Simulation summary

[r2SCAN meta-GGA] CaMgPt [Pnma]: solar absorptance of a flat surface = 38 %, localized surface plasmon resonance quality factor −ε_1/ε_2 at 633 nm = 0.40, reflectance (633 nm) = 62 %, visible light transmission (VLT) at 10 nm film thickness = 30 %
[r2SCAN+D4] BiOI [C2/m] (remark: without LO-TO splitting): maximum zone-center phonon frequency (no LO-TO splitting) = 529 cm⁻¹
[r2SCAN+rVV10, for the best-conducting or the mean polarisation] delafossite PdRhO2: threshold energy for interband transitions to give ε″ = 1 (most conductive or averaged polarisation) = 0.72 eV, energy ħω_pl of the lowest plasma resonance (highest-conductivity or mean polarisation) = 9.00 eV
[HSE06 hybrid DFT] ZnP2S3 [P-1]: calculated band gap E_g = 1.59 eV
[r2SCAN meta-GGA] ThPaC2 [R-3m]: density ρ = 11.34 g/cc, ΔE vs. competing phases = -7 meV per atom, cohesion energy = 7.39 eV atom⁻¹, total density of states (TDOS) at E_F = 0.62 per eV per atom
[r2SCAN+rVV10] stannite Cu2HgGeTe4 [I-42m]: density ρ = 6.71 g/cc, ΔE vs. competing phases = 0 meV per atom, cohesion energy = 3.01 eV atom⁻¹, total density of states (TDOS) at E_F = 0.03 per eV per atom; vs measured: density 6.743 g/cm³ (tetragonal, calculated from X-ray cell)
[HSE06 hybrid DFT] Li2CdGeTe4 [I-4]: calculated smallest direct gap = 2.05 eV
[r2SCAN+D4] Pt3P2S8 [P-3m1]: lowest Γ-point optical vibrational wavenumber = 72 cm⁻¹, highest phonon frequency at Γ with the non-analytical term correction = 762 cm⁻¹, minimum principal static dielectric constant ε_s,min = 6.26
[r2SCAN meta-GGA] LuNbO4 [P2/c]: mean atomic volume = 11.8 Å³ per atom
[r2SCAN+rVV10 with independent particles and r2SCAN+rVV10's gap, at long wavelengths] Li4CdP2 [R3m]: static birefringence Δn (IPA) = 0.136, n(0) (IPA) = 2.94
[r2SCAN meta-GGA] Ta2Be [I4/mcm]: ΔH_f = -0.19 eV atom⁻¹
[r2SCAN meta-GGA] Ba3Ti2O7 [Fmm2]: density ρ = 5.95 g/cc, ΔE vs. competing phases = 5 meV per atom, cohesion energy = 6.28 eV atom⁻¹
[r2SCAN meta-GGA] TiNbMo4 [P4/mmm]: r2SCAN square-wire resistivity ρ (w = 8 nm, T = 300 K) = 14.9 μΩ cm
[r2SCAN+rVV10] PN2H [R3]: net magnetization = 0.00 Bohr magnetons per atom
[r2SCAN meta-GGA] LiIrSe2 [P-3m1]: low-frequency dielectric constant = 16.6
[r2SCAN+D3] KNH2 [P21/m]: mean atomic volume = 12.7 Å³ per atom; vs measured: volume 13.86 Å³/atom (diffraction)
[r2SCAN meta-GGA] La3Pt2Si [Cmcm]: density ρ = 8.94 g/cc, ΔE vs. competing phases = 36 meV per atom, cohesion energy = 5.72 eV atom⁻¹, total density of states (TDOS) at E_F = 0.63 per eV per atom
[r2SCAN+U] Li5Cu3Co2O10 [C2/m]: density ρ = 4.75 g/cc, ΔE vs. competing phases = 59 meV per atom
[r2SCAN meta-GGA] LaCuPb3 [Pm-3m]: net magnetization = 0.00 Bohr magnetons per atom
[r2SCAN+rVV10] Th2SbTe [Fm-3m]: solar absorptance of a flat surface = 53 %, localized surface plasmon resonance quality factor −ε_1/ε_2 at 800 nm = 0.00
[r2SCAN+rVV10] CuCd2InSe4 [I-42m]: ΔH_f = -0.62 eV atom⁻¹
[HSE06 hybrid DFT] BaGe2S5 [Fd-3m]: calculated smallest direct gap = 3.36 eV
[r2SCAN meta-GGA] Li2SnTeO6 [Pnn2]: mean atomic volume = 10.9 Å³ per atom; vs measured: volume 10.89 Å³/atom (diffraction)
[r2SCAN meta-GGA] BiTaO4 [Cmc21]: ΔH_f = -2.41 eV atom⁻¹
[r2SCAN+rVV10] Ca(OH)Br [C2/m]: net magnetization = 0.00 Bohr magnetons per atom
[r2SCAN+rVV10] Be3As2 [I-42d]: calculated Kane energy at the minimum direct band gap = 0.00 eV
[r2SCAN meta-GGA] KIr2Ge2 [I4/mmm]: mean atomic volume = 19.7 Å³ per atom
[r2SCAN+rVV10 with independent particles and HSE06's gap] Ba3GeS5 [Pnma]: high-frequency dielectric constant ε_∞ in the independent-particle approximation = 4.99, Abbe number V_d = 17.3, polarization anisotropy of the absorption onset = 0.39 eV, theoretical maximum solar cell efficiency for a film 500 nm thick = 1.9 %, α(589 nm) = 0.00 per μm
[rev-vdW-DF2] Hg2P2Se6 [P-1]: density ρ = 6.05 g/cc, ΔE vs. competing phases = -15 meV per atom; vs measured: Hg2P2Se6 (monoclinic, C2/c): density 6.15 g/cm³ (calculated from X-ray cell)
[r2SCAN meta-GGA] CaMg2 [Fd-3m]: width of the photon-energy range with indefinite permittivity = 0.00 eV, CIELAB chroma C*_ab = 19, CIE L* = 92, a* (redness/greenness) = -3, b* color value (+ yellow, − blue) = 19, lowest plasma energy ħω_p over all polarisations = 5.26 eV
[r2SCAN meta-GGA] AgBr [Cmcm]: ΔH_f = -0.41 eV atom⁻¹; vs measured: AgBr (Fm-3m): formation enthalpy -100.4 kJ/mol (298.15 K)
[r2SCAN+rVV10] Y3MgN [Imma]: mean atomic volume = 23.0 Å³ per atom